rubidium iron gold chloride Rb2FeAuCl6 (C2/m, no. 12) by r²SCAN+U+rVV10 => largest atomic moment 3.95 μB, magnetisation 0.00 T, lead of parallel spins over the best other order -45 meV per magnetic atom
gallium chromium oxide GaCrO3 (Pnma, no. 62) by r²SCAN+U => largest atomic moment 2.38 μB, magnetisation 0.00 T, lead of parallel spins over the best other order -20 meV per magnetic atom
Cr2ReO6 (P42/mnm) by r²SCAN+U => largest atomic moment 2.44 μB, magnetisation 0.88 T, lead of parallel spins over the best other order 7.1 meV per magnetic atom [measured: ordered moment = 1.63 μB (for Cr, 2 K, neutron powder diffraction)]
Ca4CoO5 (P21/m) by r²SCAN => largest atomic moment 2.42 μB, magnetisation 0.00 T, lead of parallel spins over the best other order -24 meV per magnetic atom
Mn2(BO3)(CO3) (P1) by r²SCAN => largest atomic moment 4.04 μB, magnetisation 0.00 T, lead of parallel spins over the best other order -2 meV per magnetic atom
sodium lead chromium oxide Na3PbCr3O8 (R-3m, no. 166) by r²SCAN+U (remark: the magnetic order is undecided) => largest atomic moment 2.50 μB, magnetisation 0.60 T, lead of parallel spins over the best other order 0.0 meV per magnetic atom
double perovskite barium ferromolybdate by r²SCAN+U => largest atomic moment 3.52 μB, magnetisation 0.00 T, lead of parallel spins over the best other order -8 meV per magnetic atom [measured: ordered moment = 4.1 μB (for Fe, give or take 0.1, at 10 K, by neutron diffraction, on a powder), saturation moment per atom = 0.37 μB (polycrystal, 8 K, SQUID magnetometry)]
NaFeF4 (P-1) by r²SCAN+U => largest atomic moment 4.08 μB, magnetisation 0.25 T, lead of parallel spins over the best other order -75 meV per magnetic atom